| Formula | Space group | System | Functional | Volume [Å³/atom] | experiment |
|---|---|---|---|---|---|
| Re2Si | P6_3/mmc | - | PBEsol | 13.8 | - |
| MoPtS4 | P2/m | 1 GPa | rev-vdW-DF2 | 18.1 | - |
| C6Si5Ta | P31m | - | GFN1-xTB (tight binding) | 11.8 | - |
| Ag2CoSn | F-43m | - | PBEsol | 16.0 | - |
| MoO6W | Amm2 | (001) biaxial strain, ε = +2% | CHGNet 0.3.0 (machine-learned potential) | 14.9 | - |
| TaVS5 | I4mm | at 1 GPa | PET-OMat-S (machine-learned potential) | 31.5 | - |
| Ge2O8SiSn | P-1 | (001) biaxial strain, ε = +0.5% | MS2 | 9.7 | - |
| lanthanum scandate | P-3m1 | - | PBEsol | 13.4 | LaScO3 (Pnma): volume 13.31 Å³/atom (diffraction) |
| Hf2O8SiZr | Pmm2 | - | PBE | 10.9 | - |
| MoSi8VW2 | P4/mmm | - | LDA | 12.9 | - |
| SnGeSi2O8 | Immm | - | PET-MAD-S 1.6+D3(BJ) (machine-learned potential) | 9.2 | - |
| CsSnI2Br | P4/mmm | - | MACE-MPA-0+D3(BJ) (machine-learned potential) | 44.6 | - |
| MgZnF4 | Cmmm | +1.6% uniaxial strain along [010] | PET-MAD-S 1.6 (machine-learned potential) | 11.3 | - |
| Al3Cu | P4/mmm | - | EAM (force field) | 15.5 | - |
| Ag2AlGaS4 | I-4 | - | PBE | 21.9 | - |
| AlB5In2N8 | P3m1 | (0001) biaxial strain, ε = -2% | PBE | 8.4 | - |